{"compound": "CdAl2SnSb4", "space_group": "Cm", "method": "PET-OMAD-S (machine-learned potential)", "cell volume per atom [Å3/atom]": 31.5}
{"compound": "Cr2Se2Te", "space_group": "R3m", "method": "MACE-MPA-0 (machine-learned potential)", "remark": "doubtful: it includes the strain energy of another functional's geometry", "ΔH_f [eV/atom]": -0.35}
{"compound": "ordered In0.25Al0.75Sb", "space_group": "P-4m2", "method": "PET-MAD-S 1.6 (machine-learned potential)", "bulk modulus B [GPa]": 49}
{"compound": "cubic SrNbO3", "system": "pressurized to 5 GPa", "method": "RPBE", "lowest zone-centre optic mode frequency (negative when imaginary) [cm-1]": 107.3}
{"compound": "SrNi4O7", "space_group": "C2/c", "method": "r²SCAN", "calculated band gap on the k-point mesh, which may exceed the true gap (0 if below 0.1 eV) [eV]": 0.80}
{"compound": "TaRu", "space_group": "R-3m", "method": "rev-vdW-DF2", "remark": "doubtful: it includes the strain energy of another functional's geometry", "ΔH_f [eV/atom]": -0.03}
{"compound": "In4Al2P5Sb", "space_group": "Pm", "method": "SCAN", "average electron effective mass [m_e]": 0.12}
{"compound": "HfN", "space_group": "P63/mmc", "system": "[0001] axis strained uniaxially by +3.6%", "method": "revPBE", "average DOS within approximately ±0.2 eV of the Fermi level [states/eV per atom]": 0.313, "ΔE vs. the undeformed cell [meV atom⁻¹]": 21.66, "tension-positive uniaxial stress [GPa]": 15.68}
{"compound": "ordered Ge0.75Sn0.25", "space_group": "P-6m2", "method": "LDA", "remark": "doubtful", "mean Fermi speed [10⁵ m/s]": 11.29}
{"compound": "GaBAsSb", "space_group": "R3m", "method": "PET-OMat-S (machine-learned potential)", "shear modulus (VRH average) [GPa]": 48.14, "VRH Young's modulus [GPa]": 118.7, "C11 [GPa]": 142.0, "C12 [GPa]": 40.68, "C13 [GPa]": 34.17, "C33 [GPa]": 165.1}
{"compound": "NbWTe4", "system": "freestanding sheet, in-plane uniaxial ε = +0.75%, ⊥ shortest lattice translation", "method": "GGA-PBEsol", "average DOS within approximately ±0.2 eV of the Fermi level [states/eV per atom]": 0.681, "ΔE vs. the undeformed cell [meV atom⁻¹]": 0.401, "2D uniaxial stress σ (positive in tension) [N/m]": 0.556}
{"compound": "NiGe", "space_group": "P63/mmc", "method": "GGA-PBEsol", "ΔH_f [eV/atom]": -0.33}
{"compound": "LiLa4AuO8", "space_group": "Cmmm", "system": "+4.5% uniaxial strain along [001], other dimensions held", "method": "HSE06@PBE", "calculated bandgap [eV]": 3.34}
{"compound": "Si2CGe", "space_group": "P3m1", "system": "under biaxial strain of -1% in the (0001) plane", "method": "GGA-PBEsol", "average DOS within approximately ±0.4 eV of the Fermi level [states/eV per atom]": 0.228, "ΔE vs. the undeformed cell [meV atom⁻¹]": 2.029, "mean in-plane stress σ_∥ (positive = tensile) [GPa]": -1.094}
{"compound": "ordered Mg0.5Zn0.5O", "space_group": "P4/mmm", "system": "[110] axis strained uniaxially by -2.4%", "method": "GW (G0W0 from PBE)", "calculated lowest direct band-gap energy E_dir [eV]": 4.086, "experimental value": "Mg0.5Zn0.5O (alloy, P63mc): band gap = 4.5 eV (film)"}
{"compound": "ordered Mg0.5Zn0.5Se0.75Te0.25", "space_group": "P3m1", "system": "constrained to the Mg2Cd2Se3Te lattice", "method": "GGA-PBE", "directionally averaged hole effective mass (harmonic mean) [m_e]": 0.423}
{"compound": "Cd3Zn3C2S2", "space_group": "Cmm2", "method": "PET-MAD-S 1.6 (machine-learned potential)", "cell volume per atom [Å3/atom]": 17.5}
{"compound": "ordered Cs3SI0.5Cl0.5", "space_group": "P-6m2", "method": "LDA", "calculated lowest direct band-gap energy E_dir [eV]": 1.664}
{"compound": "HgSnGeO", "space_group": "R3m", "method": "r²SCAN", "cell volume per atom [Å3/atom]": 23.9}
{"compound": "RuRh", "space_group": "C2/m", "system": "+0.8% biaxial strain in the (100) plane", "method": "GGA-PBE", "average DOS within approximately ±0.2 eV of the Fermi level [states/eV per atom]": 1.210, "mean Fermi speed [10⁵ m/s]": 4.866, "ΔE vs. the undeformed cell [meV atom⁻¹]": 3.344, "mean in-plane stress σ_∥ (positive = tensile) [GPa]": 4.981}
{"compound": "cubic perovskite SrHfS3", "method": "GGA-PBEsol", "remark": "doubtful", "direction-averaged optical dielectric constant": 10.22, "directionally averaged long-wavelength refractive index": 3.196}
{"compound": "Rb2Mg8YLuSb8", "space_group": "C2/m", "system": "under biaxial strain of +2% in the (001) plane", "method": "GGA-PBEsol", "directionally averaged hole effective mass (harmonic mean) [m_e]": 0.199, "ΔE vs. the undeformed cell [meV atom⁻¹]": 5.240, "mean in-plane stress σ_∥ (positive = tensile) [GPa]": 1.418}
{"compound": "hexagonal Gd2O3", "space_group": "P-3m1", "method": "PBEsol+U", "remark": "doubtful: it includes the strain energy of another functional's geometry", "energy relative to the Ia-3 phase [meV atom⁻¹]": 28.55}
{"compound": "Ba2ZrSnO6", "space_group": "P4/mmm", "method": "MACE-MPA-0 (machine-learned potential)", "lowest zone-centre optic mode frequency (negative when imaginary) [cm-1]": 79.60}
{"compound": "VNCl", "space_group": "Cmmm", "system": "pressurized to 2 GPa", "method": "LDA", "average DOS within approximately ±0.2 eV of the Fermi level [states/eV per atom]": 0.501, "near-E_F spin polarization [%]": 47.02, "largest on-site spin moment [μB]": 0.724}
{"compound": "hexagonal-diamond Ge", "system": "under biaxial strain of -1.6% in the (10-10) plane", "method": "optB86b-vdW", "cell volume per atom [Å3/atom]": 23.4, "experimental value": "unstrained Ge (Fd-3m): volume = 22.63 Å³/atom (298 K, diffraction)"}
{"compound": "InAlBN3", "space_group": "Cm", "method": "GGA-PBEsol", "a-axis lattice constant [angstrom]": 10.13, "lattice constant b [angstrom]": 3.005, "lattice parameter c [angstrom]": 4.407, "ρ_calc [g/cm^3]": 5.350, "mean nearest-neighbour distance [angstrom]": 1.734, "β angle of the conventional unit cell [°]": 115.8}
{"compound": "WIrCoNi", "space_group": "Pmmm", "method": "GGA-PBE", "ΔH_f [eV/atom]": -0.09}
{"compound": "KScSn2O6", "space_group": "P4/mmm", "method": "r²SCAN", "cell volume per atom [Å3/atom]": 12.7}
{"compound": "chalcopyrite AgInTe2", "method": "GGA-PBE", "remark": "without LO-TO splitting", "top zone-centre optical mode [cm-1]": 154, "experimental value": "highest zone-centre phonon = 168 cm⁻¹ (far-infrared reflectivity)"}
{"compound": "Ta4NbC5", "space_group": "R-3m", "system": "-3% uniaxial strain along [0001]", "method": "SevenNet-0 (machine-learned potential)", "cell volume per atom [Å3/atom]": 11.2}
{"compound": "MgCrO2", "space_group": "R-3m", "method": "GGA-PBEsol", "remark": "not the ground state", "mean Fermi speed [10⁵ m/s]": 2.427, "largest on-site spin moment [μB]": 2.065}